r²SCAN predicts that Sc3AlN4 (Pmmm) ((100) plane strained biaxially by +0.75%) has a lattice parameter a of 3.098 Å, a cell parameter along the b axis of 4.485 Å, a unit-cell edge length c of 6.259 Å, a density of 4.161 g/cc, an avg. NN distance rNN of 2.172 Å and a distance from nitrogen to the closest atom in its first coordination shell of 2.126 Å.
GGA-PBE gives GeSi3O8 (P321) (remark: doubtful: it includes the strain energy of another functional's geometry) an energy relative to the P3 ordering of -5.025 meV/atom.
PET-OMAD-S (machine-learned potential) predicts that Ta3NiSi4 (Pm) (-3% biaxial strain in the (001) plane) has a cell volume per atom of 14.2 A^3/atom.
GGA-PBE gives Cr2CoGa (Fm-3m) a lattice parameter a of 5.910 Å, a density of 7.487 g/cc and an avg. NN distance rNN of 2.559 Å.
GGA-PBEsol gives cobalt aluminide (CoAl) (R-3m) a net magnetization of 0.37 Bohr magnetons per atom.
In experiments on unstrained LiCl (Fm-3m), the volume is 17.00 Å³/atom (diffraction). PET-OMat-S (machine-learned potential) predicts that rock salt lithium chloride (+1.6% strain applied along the [001] axis) has a cell volume per atom of 17.1 A^3/atom.
HSE06@PBE predicts that Mg4SSe2Te (Amm2) has a theoretical Eg of 2.64 eV.
In the lab, Al2O3 (phase not stated) at ambient pressure shows a band gap of 8.8 eV (direct). GGA-PBEsol gives alumina (Al2O3) (Pnnm) (4 GPa) a theoretical Eg of 3.43 eV.
Measurements on GaAl3O6 (alloy, R-3c) find a band gap of 7.88 eV (film, XPS energy-loss onset). HSE06@PBE predicts that GaAl3O6 (Cm) (-0.8% strain applied along the [001] axis) has a theoretical minimum direct energy gap of 5.958 eV.
mBJ predicts that Ga4P2AsSb (Cm) has a directional harmonic mean hole mass ⟨1/mh*⟩⁻¹ of 0.205 mₑ.
SevenNet-0 (machine-learned potential) gives GeSiO4 (P2) a formation energy of -2.23 eV/atom.
Experiment gives BN (P63/mmc) a band gap of 5.95 eV (hexagonal, single crystal, direct, estimated from experiment). HSE06@PBE gives h-boron nitride (P6_3/mmc) a theoretical Eg of 4.82 eV.
LDA gives CsK2 (P6_3/mmc) ((0001) plane strained biaxially by -3%) a cell volume per atom of 70.9 A^3/atom.
Measurements on unstrained YNi2Si2 (I4/mmm) find a volume of 14.97 Å³/atom (diffraction). GGA-PBEsol gives YNi2Si2 (I4/mmm) (-2% strain applied along the [001] axis) a cell volume per atom of 14.5 A^3/atom.
r²SCAN predicts that gallium antimonide (GaSb) (P4/nmm) has a density of states within about 0.2 eV of the Fermi energy of 0.465 states/eV per atom and a mean magnitude of the group velocity on the Fermi surface of 8.961 10⁵ m/s.
r²SCAN gives beta-sodium thioantimonate an electron effective mass of 0.86 mₑ.